Simulation summary

According to r2SCAN, Ge5SSeTe3 (#8) (+3% strain applied along the [010] axis) has a volume of 26.0 Å^3/atom. According to r2SCAN, Cd2SeTe (#115) has a volume of 32.0 Å^3/atom. According to rigid-ion Morse (force field), TiSiO4 (#164) has a volume of 20.0 Å^3/atom. At the PET-OMat-S (machine-learned potential) level, GeSiO4 (P21) (+2% uniaxial strain along [100]) shows a volume of 15.7 Å^3/atom. According to SevenNet-0 (machine-learned potential), hexagonal Laves phase Os2Y has a volume of 18.2 Å^3/atom. According to MACE-MPA-0 (machine-learned potential), corundum-type Ti2O3 (+1% strain applied along the [0001] axis) has a volume of 10.6 Å^3/atom. As measured, unstrained Ti2O3 (R-3c) has a volume of 10.44 Å³/atom (diffraction). According to GFN1-xTB (tight binding), Al2Ga3As5 (#160) has a volume of 23.1 Å^3/atom. At the LDA level, GaAlSb2 (P-4m2) shows a volume of 28.1 Å^3/atom. At the r2SCAN level, vacancy-ordered double perovskite HfRb2Cl6 shows a volume of 29.4 Å^3/atom. At the r2SCAN level, NbAlPbLaO6 (#216) (+2% equibiaxial strain in (111)) shows a volume of 12.3 Å^3/atom. According to LDA, Au (P = 5 GPa) has a volume of 16.2 Å^3/atom. Experimentally, Au (Fm-3m) at ambient pressure has a volume of 16.96 Å³/atom (diffraction). At the MACE-MPA-0 (machine-learned potential) level, TaAlO4 (#115) shows a volume of 10.2 Å^3/atom. When TaAlO4 (C2/m) is measured, the volume is 11.73 Å³/atom (diffraction).